Calculated properties

* L12 Fe3Pt (Pm-3m): DFT (PBEsol) DOS near E_F (about ±0.4 eV) 1.206 states/eV per atom, spin polarisation in the vicinity of the Fermi level -27.56 %, maximum atom-resolved spin moment 2.522 Bohr magnetons; vs experiment: ordered moment 2.7 μB (for Fe)
* fluorite-type cobalt disilicide (Fm-3m): DFT (PBEsol) DOS near E_F (about ±0.4 eV) 0.356 states/eV per atom
* fluorite-type Al2Cu, point defect V_Cu^{×}, supercell of 48 atoms: DFT (PBE) DOS near E_F (about ±0.4 eV) 0.313 states/eV per atom
* NbW2MoSe8 (Pmm2), point defect Cl_Se (next to 2 Mo and 1 W), on 1 of 16 sublattice sites: GFN1-xTB (tight binding) (remark: doubtful: the average over energy may be far from the value at the Fermi level itself, and can even change the other way) DOS near E_F (about ±0.4 eV) 0.334 states/eV per atom